r²SCAN run on W2PtAl5 (P4/mmm), on the lattice of W2NiAl5 finished: electronic DOS in a window of about ±0.2 eV centered on the Fermi energy = 0.458 states/eV per atom
r²SCAN run on InAlN2 (Cm), +3.6% uniaxial strain along [010], other dimensions held finished: calculated minimum direct band gap = 1.471 eV [experimental value: Al0.5In0.5N (alloy, wurtzite, P63mc): optical gap 2.56 eV (film, sputtered on sapphire, degenerate n-type 10^20-10^21 cm-3, Burstein-Moss shifted)]
HSE06@PBE run on Cs₂Pb₂Cl₃Br₃ (Cm, monoclinic), (100) in-plane biaxial strain of -0.8% finished: calculated bandgap energy = 2.00 eV [experimental value: unstrained CsPbBr1.5Cl1.5 (alloy, Pnma): band gap 2.6 eV (diffuse reflectance)]
HSE06@PBE run on HfGeZr₂O₈ (P1, triclinic), +1.5% [100] uniaxial strain finished: calculated minimum direct band gap = 5.757 eV
GGA-PBEsol run on Y2GaAl3N6 (Cm) finished: density ρ = 4.495 g/cc, mean nearest-neighbor separation = 1.953 Å, cell parameter a = 11.88 Å, lattice parameter b = 3.330 Å, unit cell dimension c = 7.854 Å, β (conventional cell) = 101.1 deg
MACE-MPA-0 (machine-learned potential) run on TiSiO₄ (C2, monoclinic) finished: lowest optical-branch frequency at the BZ center (negative for an imaginary mode) = 39.25 cm^-1
SevenNet-l3i5 (machine-learned potential) run on LaMnZn2 (P4/mmm) finished: formation enthalpy = -0.05 eV per atom
CHGNet 0.3.0 (machine-learned potential) run on CaGa₂P₂ (P6₃/mmc, hexagonal), (0001) in-plane biaxial strain of +2.4% (remark: without LO-TO splitting) finished: maximum zone-center phonon frequency (no LO-TO splitting) = 186 cm^-1
GGA-PBEsol run on ferroelectric orthorhombic ZrO₂, (100) in-plane biaxial strain of +1% finished: lowest optical-branch frequency at the BZ center (negative for an imaginary mode) = 119.4 cm^-1, mean clamped-ion dielectric constant = 5.529, long-wavelength refractive index n_∞ averaged over polarisation directions = 2.351 [experimental value: unstrained ZrO2 (phase not stated): electronic permittivity 4.84, refractive index 2.19 (average index)]
PET-OMAD-S (machine-learned potential) run on ordered W₀.₆Mo₀.₄ (C2/m, monoclinic), (010) in-plane biaxial strain of +1% finished: ΔE vs. the undeformed cell = 4.147 meV per atom, average in-plane normal stress (+ tensile, − compressive) = 4.143 GPa
r²SCAN run on ReW₃Se₆Te₂, 2D sheet (remark: doubtful) finished: E_vac − E_F = 3.95 eV
GGA-PBE run on TlAl2P3 (I-4m2) finished: Debye characteristic temperature from elastic data = 349.7 K